Computed values

α-cristobalite SiO2 (P41212) / DFT (PBEsol) / volume 14.9 Å³/atom [measured: volume 14.27 Å³/atom (296 K, diffraction)]
Eu₂HgAl (No. 225) / DFT (PBE) / ρ_calc 7.773 g/cm³ / mean nearest-neighbor separation 3.328 Å / length of lattice vector a 7.687 Å / average distance from the Al site to its 8 nearest neighbors 3.328 Å